The (10-10) surface of C14 CeOs2 in P63/mmc was studied in DFT-PBE, where its E_vac − E_F equals 3.0 eV.
Within DFT-HSE06, Cs3TlV2O6F2 in No. 5 is found to have a calculated bandgap of 4.8 eV.
Within our DFT code (PBE), the Cu/Ru(0001) surface (T = 160 °C, p = 100 Pa) is found to have an energy of the most favorable exchange with the second layer of 1.30 eV, a ΔE‡(O + H) of 1.08 eV and a log₁₀ of the cleaning time t_clean in s of -0.17.
BaTa2O3(AsO4)2 in No. 167 was studied in DFT-r2SCAN, where its r2SCAN electronic dielectric constant equals 3.67.
Li2PbCl6 in No. 5 was studied in r2SCAN+rVV10, where its calculated bandgap equals 1.8 eV.
HfCu2P2 in No. 164 was studied in DFT-r2SCAN, where its crystal density equals 8.05 g/cm^3, its E_coh per atom equals 4.92 eV/atom and its N(E_F) equals 0.101 per eV per atom.
Within r2SCAN+rVV10, the (11-2) surface of AuInCl6 in C2 (remark: perhaps lowered by a distortion) is found to have a surface energy of 0.2 J m⁻².
Within VASP (PBEsol), BAs doped to 10^17.15 cm⁻³ with zinc, grown at 900 °C in 10^−1 bar of hydrogen with the anion chemical potential a fraction 0 of the way from the anion-poor to the anion-rich limit, and subsequently annealed at 700 °C is found to have a log₁₀ of the hole density in cm⁻³ of 17.00, an acceptor energy level of 0.0790 eV and a thermodynamic supersaturation of 0.388 eV.
Interstitial He in Nb5Si3 in I4/mcm was studied in DFT-r2SCAN, where its binding energy E_b of one inserted He atom equals -3.61 eV, its excess volume of the cell with one added He atom over the pristine cell equals 6.7 Å^3 and its difference in total cell magnetic moment (with minus without one interstitial He atom) equals 0.00 Bohr magnetons.
Within r2SCAN solubility by mass action in a pair-diffusion simulation, 30 nm of Si with 1×10²¹ cm⁻³ P on 1×10¹⁷ cm⁻³ B, after 0.0025 s at 1250 °C is found to have an active dopant concentration at the surface of 33.8 10¹⁹ cm⁻³.
Within DFT-PBE, a (001) slab of ThCr2Si2-type BaRu2As2 in No. 139 is found to have an E_vac − E_F of 1.4 eV.
Within DFT-r2SCAN, Hf4Ni2C in No. 227 is found to have a crystal density of 12.62 g/cm^3, an E_hull (compound itself excluded from the hull) of 54 meV atom⁻¹, an E_coh per atom of 6.62 eV/atom and a N(E_F) of 0.64 per eV per atom.
900 °C-grown GaAs + 17% AlAs alloy (anion share 0.7, Mg dopant at 10^20.65 atoms/cm³) was studied in VASP (PBEsol with hybrid band edges), where its log₁₀ of the hole density in cm⁻³ equals 19.19, its base-10 logarithm of the equilibrium solubility in cm⁻³ equals 18.92 and its thermodynamic supersaturation equals 0.368 eV.
YScO2Te in No. 65 was studied in DFT-HSE06, where its net spin moment equals 0.0 μB/atom.
A (101) slab of Ba2Ge in No. 62 was studied in RPBE, where its ΔE_N (RPBE) equals -0.43 eV.
YNi2 in No. 227 was studied in DFT-r2SCAN, where its crystal density equals 7.59 g/cm^3, its E_hull (compound itself excluded from the hull) equals 5 meV atom⁻¹, its E_coh per atom equals 4.84 eV/atom and its N(E_F) equals 0.39 per eV per atom.
LaLuSb2 in No. 166 was studied in r2SCAN+rVV10, where its calculated bandgap equals 0.0 eV.
A (001) slab of InBr2F in No. 12 was studied in r2SCAN+rVV10, where its EA (slab functional) equals 4.38 eV and its ionization energy calculated with the slab's functional equals 7.58 eV.
Within DFT-r2SCAN, BaPdAs in No. 198 is found to have a crystal density of 6.77 g/cm^3, an E_hull (compound itself excluded from the hull) of 5 meV atom⁻¹, an E_coh per atom of 4.06 eV/atom and a N(E_F) of 0.28 per eV per atom.
Within DFT-r2SCAN, BaPa2Ir3 in No. 63 is found to have a crystal density of 12.47 g/cm^3, an E_coh per atom of 6.78 eV/atom and a N(E_F) of 0.711 per eV per atom.
ZnTe, doped with 10^17.1 cm⁻³ As, grown at 700 °C with anion share 0.5 was studied in HSE (33% exact exchange) defect energies in mass action, where its log₁₀ of the hole density in cm⁻³ equals 17.05 and its thermodynamic supersaturation equals -0.611 eV.
TiC metal gate on 1.8 nm of HfO2 over a 0.7 nm SiO2 interfacial layer (3 N introduced into the oxygen plane, 4 Al into the contact plane, 2 B into the second plane) was studied in PBEsol rigid separation, where its ideal work of separation equals 5.82 J m⁻².
Within DFT-r2SCAN, Sr2TiSiO6 in No. 225 is found to have a crystal density of 5.35 g/cm^3, an E_hull (compound itself excluded from the hull) of 85 meV atom⁻¹ and an E_coh per atom of 6.28 eV/atom.
Mg2Zr in No. 139 was studied in DFT-r2SCAN, where its formation energy per atom equals 0.0 eV/atom.
Ni2SbAs2P in No. 6 was studied in DFT-r2SCAN, where its crystal density equals 6.94 g/cm^3, its E_hull (compound itself excluded from the hull) equals 41 meV atom⁻¹, its E_coh per atom equals 3.76 eV/atom and its N(E_F) equals 0.37 per eV per atom.
Within DFT-HSE06, NbSe2Br2 in No. 2 is found to have a calculated bandgap of 1.9 eV.
Si: silicon with 1 In and 2 Si added, in charge state +2, structure 469f5a was studied in our DFT code (PBEsol), where its E − E_initial equals 2.38 eV.
Within DFT-PBE, Lu2NiSi in No. 38 is found to have a formation energy per atom of -0.7 eV/atom.
Ca5Pd2Si in I4/mcm was studied in DFT-r2SCAN, where its crystal density equals 3.48 g/cm^3, its E_coh per atom equals 3.47 eV/atom and its N(E_F) equals 0.507 per eV per atom.
As measured, PbGeO3 (P2/c) has a volume of 15.95 Å³/atom (diffraction). Within HSE06+D3, PbGeO3 in No. 148 is found to have a V/N of 15 Å^3/atom.
Within r2SCAN+rVV10, a (100) slab of HfBe in No. 221 is found to have a surface energy of 2.9 J m⁻².
Within DFT-r2SCAN, WReSiB in No. 47 is found to have a net spin moment of 0.0 μB/atom.